rutile titanium(IV) oxide (P4_2/mnm), ε_biax = +1.5% in the (100) plane
functional: rigid-ion Morse (force field)
elastic strain energy: 5.879 meV/atom
mean in-plane stress σ_∥ (positive = tensile): 5.907 GPa

Ta3Ru3P2 (Pm)
functional: PET-OMat-S (machine-learned potential)
remark: doubtful: it relaxed to a cell whose proportions differ from the given one's by over 8%
cell volume per atom: 15.5 Å³ per atom

Ta5TiC6 (C2/m), ε_biax = -1.2% in the (001) plane
functional: SevenNet-0 (machine-learned potential)
cell volume per atom: 11.0 Å³ per atom

ScLuAl2O6 (P-3m1)
functional: DFT-PBEsol
lowest zone-center optical phonon frequency (negative if imaginary): 102.9 cm⁻¹

Bi5Sb3 (R3m)
functional: PW91
ΔE_f: 0.00 eV per atom

Zn2Cd2Se3Te (P3m1)
functional: SevenNet-0 (machine-learned potential)
elastic stiffness coefficient c44: 12.01 GPa
polycrystalline Poisson's ratio ν (Hill average): 0.357
isotropic aggregate V_P: 3.474 km s⁻¹
polycrystalline transverse sound velocity: 1.637 km s⁻¹
Debye temperature derived from elastic moduli: 180.2 K

Al3GaO6 (Cm), ε_biax = -1.5% in the (010) plane
functional: PET-MAD-S 1.6 (machine-learned potential)
remark: without LO-TO splitting
highest phonon wavenumber at q = 0 (without LO–TO splitting): 843 cm⁻¹

CaZnO2 (P3m1)
functional: MACE-MPA-0 (machine-learned potential)
bulk modulus B_0: 88 GPa

La2Cu2I (P-6m2)
functional: DFT-PBEsol
electronic density of states near the Fermi level (within about 0.2 eV): 0.795 states/eV per atom

CsLiS (P63/mmc)
functional: DFT-PBEsol
calculated band-gap energy: 2.31 eV

In4P3As (Amm2), [001] axis strained uniaxially by +1%
functional: HSE06@PBE
calculated direct band gap: 1.013 eV

MoS2, sheet, +1% uniaxial strain along a shortest lattice vector
functional: GFN1-xTB (tight binding)
elastic strain energy: 0.748 meV/atom
uniaxial stress (tension positive): 0.761 N/m

PtCu2Al3 (Fmm2), at 3 GPa
functional: EAM (force field)
cell volume per atom: 14.2 Å³ per atom

Au5Ag3Sn8 (P-3m1)
functional: DFT-PBEsol
ΔE_f: -0.15 eV per atom

Au4OS (P-43m)
functional: DFT-PBEsol
ΔE_f: 0.03 eV per atom

Sr4PdPb (Pmn21), -3.6% uniaxial strain along [010]
functional: DFT-PBE
maximum first-shell bond length around lead: 3.897 Å
mean transverse normal strain: 1.109 %

AlB5N6 (Amm2), at 3 GPa
functional: GFN1-xTB (tight binding)
remark: doubtful
orientationally averaged effective hole mass (harmonic average): 1.797 mₑ

ZrSi5N8 (Pm)
functional: SevenNet-l3i5 (machine-learned potential)
cell volume per atom: 11.8 Å³ per atom

CaSnPb2 (P4/mmm)
functional: PBEsol+D3(BJ)
remark: doubtful
avg. Fermi velocity v_F: 5.483 10⁵ m/s

wurtzite cadmium(II) telluride (P6_3mc)
functional: AM05
calculated direct band gap: 0.854 eV
measured: CdTe (P63mc): band gap 1.47 eV (film, UV-Vis absorption)

AlB2P2N (P3m1)
functional: MACE-MPA-0 (machine-learned potential)
remark: doubtful: it relaxed to a cell whose proportions differ from the given one's by over 8%
bulk modulus B_0: 152 GPa

V2Cd9Ga3 (P-3m1)
functional: DFT-PBE
largest single-site spin moment (m_max): 0.000 Bohr magnetons

Sc4AlN5 (R-3m), applied [11-20]–[1-100] shear of +2.4%
functional: SevenNet-0+D3(BJ) (machine-learned potential)
elastic strain energy: 2.055 meV/atom
shear stress τ: 2.607 GPa

alpha-gallia (R-3c)
functional: BLYP
remark: doubtful: it includes the strain energy of another functional's geometry
E − E(C2/m): 56.30 meV/atom